Within rev-vdW-DF2, a sheet of WMoSe4 (C2/m) (1 layer) is found to have an ionization potential (IP) of 5.4 eV. The (010) face of orthorhombic CuAgS (No. 63) (13.4 Å thick layer) was studied in HSE06, where its ionization potential (IP) equals 5.5 eV. Within PBE, the (0001) face of alpha-quartz SiO2 (7.3 Å thick layer) is found to have an ionization potential (IP) of 8.5 eV. In the lab, SiO2 (amorphous) shows an ionisation energy of 9.4 eV. Within PBE, a (110) film of InN (about 11 Å thick, with Al for the outermost In) is found to have an ionization potential (IP) of 5.2 eV. The (11-20) face of rhombohedral ZnCdMg2S4 (No. 166) (9.2 Å thick layer) was studied in PBEsol, where its ionization potential (IP) equals 5.1 eV. A free-standing 2D crystal of TiZrP2Cl2 was studied in LDA (remark: doubtful), where its ionization potential (IP) equals 6.6 eV. The (110) surface of MgTe (Fm-3m) (16.7 Å film) was studied in PBEsol, where its ionization potential (IP) equals 4.7 eV. Within PW91, the (110) face of orthorhombic Ga2InN3 (No. 36) (9.9 Å thick layer) is found to have an ionization potential (IP) of 5.6 eV. The (11-20) face of hexagonal HCdOCl (No. 186) (7.3 Å thick layer) was studied in PBEsol, where its ionization potential (IP) equals 7.2 eV. The (010) face of monoclinic Al2Se3 (No. 9) (6.7 Å thick layer) was studied in r2SCAN, where its ionization potential (IP) equals 6.2 eV. Within LAK, the (100) face of tetragonal Al2InAsSb2 (No. 119) (8.6 Å thick layer) is found to have an ionization potential (IP) of 4.9 eV. Within PBE, a free-standing 2D crystal of 3R-WS2 (2-layer) (remark: doubtful) is found to have an ionization potential (IP) of 5.2 eV. Measurements on WS2 (R3m) find an ionisation energy of 5.74 eV (film, 1 layer). The (10-10) surface of wurtzite ZnO (P63mc) (8.5 Å film) was studied in PBEsol, where its ionization potential (IP) equals 5.9 eV. Experiment gives it an ionisation energy of 7.82 eV ((10-10) face). A free-standing 2D crystal of α-SnO (No. 129) (3-layer) was studied in r2SCAN+D3(BJ), where its ionization potential (IP) equals 4.4 eV. In the lab, SnO (P4/nmm) shows an ionisation energy of 4.65 eV (film, p-type, measured in air, photoelectron spectroscopy in air). Within LDA, the (010) face of monoclinic ordered In0.75Ga0.25Sb (No. 8) (11.6 Å thick layer) is found to have an ionization potential (IP) of 4.7 eV. Within rev-vdW-DF2, the (110) face of zinc-blende BP (No. 216) (6.4 Å thick layer) is found to have an ionization potential (IP) of 5.9 eV. The (11-20) face of trigonal In2NAs (No. 156) (5.9 Å thick layer) was studied in PBE, where its ionization potential (IP) equals 4.9 eV. The (0001) surface of β-Ge3N4 (P63/m) (7.7 Å film) was studied in PBE+D3, where its ionization potential (IP) equals 5.9 eV. A free-standing 2D crystal of delta-GaSe (3-layer) was studied in rev-vdW-DF2, where its ionization potential (IP) equals 5.5 eV. Experimentally, GaSe (phase not stated) has an ionisation energy of 5.4 eV. The (10-10) surface of ScInGa2O6 (P-3m1) (5.7 Å film) was studied in PBE, where its ionization potential (IP) equals 6.8 eV. Within PBEsol, the (10-10) face of wurtzite ZnS (13.1 Å thick layer) is found to have an ionization potential (IP) of 6.0 eV. In the lab, ZnS (phase not stated) shows an ionisation energy of 7.5 eV. Within HSEsol, the (11-20) face of rhombohedral ordered In0.5Al0.5N (No. 166) (6.2 Å thick layer) is found to have an ionization potential (IP) of 5.0 eV. The (100) face of monoclinic AlGaO3 (11.5 Å thick layer) was studied in PBE, where its ionization potential (IP) equals 6.7 eV. A sheet of SnPtS4 was studied in PBEsol, where its ionization potential (IP) equals 6.1 eV.